compound  symmetry  system  theory  remark  result  experiment
cuprous oxide  Pn-3m  -  RPBE+D3  -  shear modulus (Hill average) 5.30 GPa; Young's modulus (Hill average) 15.61 GPa; elastic constant C11 104.9 GPa; elastic constant C12 97.11 GPa; elastic constant C44 6.50 GPa  shear modulus 10.3 GPa (Cu2O type, 293 K, Hill average from single-crystal elastic constants, ultrasonic pulse), Young's modulus 30.12 GPa (cuprite, 293 K), C11 121 GPa (cuprite, simple cubic, quoted earlier experiment), C12 100.3 GPa (pulse-echo), C44 13.6 GPa (cuprite, 293 K)
SrPbZr2O6  Pmm2  -  LDA  -  shear modulus (Hill average) 63.31 GPa; Young's modulus (Hill average) 166.1 GPa; Poisson's ratio (Hill average) 0.312; longitudinal speed of sound in a polycrystal 5.834 km/s; transverse speed of sound in a polycrystal 3.050 km/s  -
ordered Na0.5Li0.5S  P6_3/mmc  -  SevenNet-l3i5+D3(BJ) (machine-learned potential)  -  shear modulus (Hill average) 6.00 GPa; Young's modulus (Hill average) 17.15 GPa; elastic constant C11 62.19 GPa; elastic constant C12 31.71 GPa; elastic constant C13 25.74 GPa; elastic constant C33 75.78 GPa  -
ordered IrPdGe0.5Si1.5  Pm  -  PET-OMat-S (machine-learned potential)  -  shear modulus (Hill average) 71.58 GPa; Young's modulus (Hill average) 187.2 GPa  -
BiSbSTe2  R3m  -  PET-OMat-S+D3(BJ) (machine-learned potential)  -  shear modulus (Hill average) 20.74 GPa; Young's modulus (Hill average) 52.75 GPa; elastic constant C11 76.40 GPa; elastic constant C12 23.97 GPa; elastic constant C13 27.10 GPa; elastic constant C33 46.37 GPa  -
CoPtGeSi  Pm  -  PET-OMat-S (machine-learned potential)  -  shear modulus (Hill average) 70.17 GPa; Young's modulus (Hill average) 184.2 GPa; Poisson's ratio (Hill average) 0.313; longitudinal speed of sound in a polycrystal 5.015 km/s; transverse speed of sound in a polycrystal 2.618 km/s; elastic Debye temperature 358.5 K  -
rock-salt gallium nitride  -  -  MACE-MPA-0 (machine-learned potential)  -  shear modulus (Hill average) 113.5 GPa; Young's modulus (Hill average) 286.9 GPa; elastic constant C11 285.8 GPa; elastic constant C12 160.4 GPa; elastic constant C44 168.9 GPa; Poisson's ratio (Hill average) 0.264  GaN (P63mc): shear modulus 118 GPa, Young's modulus 295 GPa (nanoindentation), Poisson's ratio 0.183 (298 K)
W4GaSe8  F-43m  -  SevenNet-l3i5 (machine-learned potential)  -  shear modulus (Hill average) 30.46 GPa; Young's modulus (Hill average) 81.22 GPa; elastic constant C11 117.4 GPa; elastic constant C12 63.17 GPa; elastic constant C44 32.93 GPa; Poisson's ratio (Hill average) 0.333  -
B2 MgY  Pm-3m  -  CHGNet 0.3.0 (machine-learned potential)  -  shear modulus (Hill average) 8.92 GPa; Young's modulus (Hill average) 25.18 GPa; elastic constant C11 51.53 GPa; elastic constant C12 45.09 GPa; elastic constant C44 17.13 GPa; Poisson's ratio (Hill average) 0.411  shear modulus 26.8 GPa (Voigt average from measured stiffnesses), C11 53.3 GPa, C12 36.4 GPa, C44 39 GPa
ScInN2  P4/mmm  -  MACE-MPA-0 (machine-learned potential)  -  shear modulus (Hill average) 115.4 GPa; Young's modulus (Hill average) 285.4 GPa; elastic constant C11 362.9 GPa; elastic constant C12 75.87 GPa; elastic constant C13 110.8 GPa; elastic constant C33 306.9 GPa  -
Nb3AsP2  Cc  -  PET-OMat-S (machine-learned potential)  -  shear modulus (Hill average) 98.74 GPa; Young's modulus (Hill average) 249.3 GPa; energy relative to the C2 order 2.471 meV/atom; Poisson's ratio (Hill average) 0.263; longitudinal speed of sound in a polycrystal 6.680 km/s; transverse speed of sound in a polycrystal 3.790 km/s  -
SrGa2P2  P63/mmc  on the lattice of CaGa2P2  GGA-PBE  -  shear modulus (Hill average) 47.71 GPa; Young's modulus (Hill average) 118.9 GPa; elastic constant C11 142.4 GPa; elastic constant C12 47.53 GPa; elastic constant C13 45.51 GPa; elastic constant C33 139.6 GPa  -
ordered HgS0.5Se0.5  P3m1  -  Stillinger-Weber (force field)  -  shear modulus (Hill average) 21.29 GPa; Young's modulus (Hill average) 57.07 GPa; elastic constant C11 89.76 GPa; elastic constant C12 46.86 GPa; elastic constant C13 42.13 GPa; elastic constant C33 93.55 GPa  -
hafnium silicate  F-43m  -  PET-MAD-S 1.6+D3(BJ) (machine-learned potential)  -  shear modulus (Hill average) 20.11 GPa; Young's modulus (Hill average) 56.84 GPa; elastic constant C11 126.8 GPa; elastic constant C12 100.9 GPa; elastic constant C44 26.98 GPa  HfSiO4 (I41/amd): Young's modulus 297 GPa (powder, nanoindentation)
Al2PAs  R3m  -  GGA-PBE  -  shear modulus (Hill average) 43.11 GPa; Young's modulus (Hill average) 108.5 GPa; elastic constant C11 140.0 GPa; elastic constant C12 46.20 GPa; elastic constant C13 37.54 GPa  -
ordered CdSe0.5Te0.5  R3m  -  GGA-PBEsol  -  shear modulus (Hill average) 14.55 GPa; Young's modulus (Hill average) 39.49 GPa; elastic constant C11 69.60 GPa; elastic constant C12 35.69 GPa; elastic constant C13 32.32 GPa  -
indium nitride  -  -  PBE+D3  doubtful  shear modulus (Hill average) 50.70 GPa; Young's modulus (Hill average) 134.0 GPa; elastic constant C11 198.7 GPa; elastic constant C12 99.21 GPa; elastic constant C13 79.50 GPa; elastic constant C33 214.9 GPa  C12 104 GPa (298 K); InN (P63mc): C11 225 GPa (film, grazing-incidence inelastic x-ray scattering), C13 108 GPa (film, grazing-incidence inelastic x-ray scattering), C33 265 GPa (film, grazing-incidence inelastic x-ray scattering)
Ga5AlSb6  Cm  -  PET-OMat-S+D3(BJ) (machine-learned potential)  -  shear modulus (Hill average) 30.06 GPa; Young's modulus (Hill average) 74.88 GPa; Poisson's ratio (Hill average) 0.246; Vickers hardness (empirical estimate) 4.539 GPa; longitudinal speed of sound in a polycrystal 4.099 km/s; transverse speed of sound in a polycrystal 2.380 km/s  -
ordered Ga0.5Al0.5As0.5Sb0.5  P3m1  -  PET-MAD-S 1.6 (machine-learned potential)  -  shear modulus (Hill average) 32.46 GPa; Young's modulus (Hill average) 81.69 GPa; elastic constant C11 99.80 GPa; elastic constant C12 36.24 GPa; elastic constant C13 27.22 GPa; elastic constant C33 126.8 GPa  -
BiSbAs2O10  P-1  -  MACE-MPA-0 (machine-learned potential)  -  shear modulus (Hill average) 28.78 GPa; Young's modulus (Hill average) 73.50 GPa  -
NbWMo2Ge8  Pmmm  -  MACE-MPA-0 (machine-learned potential)  -  shear modulus (Hill average) 113.0 GPa; Young's modulus (Hill average) 270.0 GPa  -
SiAl7  P4/mmm  -  PET-OMAD-S (machine-learned potential)  -  shear modulus (Hill average) 31.55 GPa; Young's modulus (Hill average) 83.34 GPa; elastic constant C11 124.1 GPa; elastic constant C12 49.01 GPa; elastic constant C13 59.50 GPa; elastic constant C33 113.9 GPa  -
Ta2VC3  I4/mmm  -  PET-OMat-S (machine-learned potential)  -  shear modulus (Hill average) 186.5 GPa; Young's modulus (Hill average) 464.4 GPa; elastic constant C11 563.2 GPa; elastic constant C12 223.0 GPa; elastic constant C13 152.4 GPa; elastic constant C33 554.4 GPa  -
NbN  I41md  -  MACE-MPA-0 (machine-learned potential)  -  shear modulus (Hill average) 161.7 GPa; Young's modulus (Hill average) 421.1 GPa; elastic constant C11 646.1 GPa; elastic constant C12 225.5 GPa; elastic constant C13 218.7 GPa; elastic constant C33 578.2 GPa  NbN (hexagonal epsilon-NbN, P63/mmc): shear modulus 200.5 GPa (ceramic, 300 K, ultrasonic interferometry); NbN (ε, hexagonal, P63/mmc): Young's modulus 480 GPa